First-principles data

compound & space group & system & method & mean atomic volume [Å³/atom] & experiment \\
\hline
Ba$_{2}$BiF & Cmcm, #63 & - & r2SCAN+rVV10 & 35 & - \\
Nd$_{2}$TeS$_{2}$ & P-3m1, #164 & - & r2SCAN & 29 & volume = 28.33 Å³/atom (diffraction) \\
KTiF3 & Pm-3m & - & r2SCAN+rVV10 & 14 & - \\
Ti6O11 & Imm2 & - & r2SCAN+U & 12 & Ti6O11 (P-1): volume = 10.57 Å³/atom (diffraction) \\
LiOH·H$_{2}$O & C2/m, #12 & - & HSE06+D3 & 7 & volume = 7.59 Å³/atom (diffraction) \\
In$_{2}$Se$_{2}$S & Cm, #8 & - & r2SCAN+rVV10 & 25 & - \\
K$_{2}$CuBi & Cmcm, #63 & - & PBE & 35 & - \\
Ge$_{4}$P$_{3}$H$_{7}$ & P1, #1 & - & r2SCAN & 18 & - \\
Li$_{5}$Ni$_{3}$O$_{8}$ & C2/m, #12 & - & r2SCAN & 8 & - \\
Cs$_{3}$OI & Pm-3m, #221 & - & r2SCAN+rVV10 & 39 & - \\
BaGeO$_{3}$ & P6$_{3}$mc, #186 & non-spin-polarized & r2SCAN+U+rVV10 & 14 & - \\
Ba$_{2}$InPaO$_{6}$ & Fm-3m, #225 & - & r2SCAN & 16 & - \\
BaAs2 & Pc & - & PBE & 30 & volume = 28.99 Å³/atom (diffraction) \\
NaLiTe & Pnma, #62 & - & r2SCAN+rVV10 & 24 & volume = 25.07 Å³/atom (diffraction) \\
La$_{13}$Ni$_{2}$Zn$_{4}$ & Immm, #71 & - & r2SCAN & 31 & - \\
Lu$_{2}$CTe & R-3m, #166 & - & r2SCAN & 21 & - \\
Na6CuPd2O6 & C2/m & - & r2SCAN & 13 & - \\
Li$_{2}$EuAu$_{2}$ & P-3m1, #164 & - & PBE & 24 & - \\
SrCuScS$_{3}$ & Cmcm, #63 & - & HSEsol & 19 & - \\
Be4CrO5 & P42/mmc & - & r2SCAN+U & 8 & - \\
Mn15V2O20 & P-4 & - & r2SCAN+U & 14 & - \\
Mg4N2S & P2/m & - & r2SCAN & 15 & - \\
RbPtAuSe2 & Cmcm & - & r2SCAN+rVV10 & 27 & - \\
P$_{2}$S$_{8}$ & Cc, #9 & - & r2SCAN+D4 & 24 & - \\
Sr$_{2}$Ca$_{2}$Fe$_{4}$O$_{11}$ & C2, #5 & - & r2SCAN+U & 12 & - \\
YNi$_{3}$Si$_{2}$ & P6/mmm, #191 & - & PBE & 14 & - \\
H$_{2}$Cl$_{2}$O$_{5}$ & P2$_{1}$/m, #11 & - & r2SCAN+D4 & 14 & - \\
RbCaLuSe3 & P3m1 & - & r2SCAN+rVV10 & 28 & - \\
LiCaAgC$_{4}$ & C2, #5 & - & r2SCAN & 17 & - \\
Mn$_{5}$FeIr$_{4}$ & I4$_{1}$md, #109 & - & r2SCAN & 14 & - \\
Ni$_{2}$BeSi & P2$_{1}$, #4 & - & r2SCAN & 10 & - \\
GdNi$_{2}$Al$_{3}$ & P6/mmm, #191 & - & r2SCAN & 16 & - \\